Formula & Symmetry & Case & Theory & Remark & Result & lab value \\
\hline
chromium titanium vanadium nitride (CrTiVN$_3$) & P$\bar{3}$m1, no. 164 & same cell size and shape as CrTiNbN$_3$ & PBEsol & - & mean NN distance 2.100 angstrom; ⟨d⟩ from the V site to its 6 NNs 2.107 angstrom & - \\
Tl$_3$AsS$_3$ & R3m, no. 160 & - & PBEsol & - & mean atomic volume 25.7 A^3/atom & volume 26.41 Å³/atom (diffraction) \\
Li2AuP & P63/mmc & +2.4% biaxial strain in the (0001) plane & MACE-MPA-0 (machine-learned potential) & - & mean atomic volume 16.2 A^3/atom & - \\
Cd2TeSe & P-4m2 & -4.5% biaxial strain in the (001) plane, other dimensions held & bond-order (force field) & - & E(ε) − E(0) 39.24 meV atom⁻¹; average in-plane stress (tensile positive) -5.027 GPa & - \\
cadmium zinc telluride (CdZnTe$_2$) & R3m, no. 160 & - & r2SCAN & - & mean atomic volume 31.8 A^3/atom & - \\
intermetallic CoAl$_3$ & P$\bar{6}$m2, no. 187 & - & MEAM (force field) & without LO-TO splitting & maximum zone-center phonon frequency (no LO-TO splitting) 313 cm^-1 & - \\
Zr$_3$GeSSe$_7$ & - & 2D form & r2SCAN & doubtful & VBM depth below vacuum 6.01 eV & - \\
PdAu2In3 & R3m & - & PBE & - & mean atomic volume 23.1 A^3/atom & - \\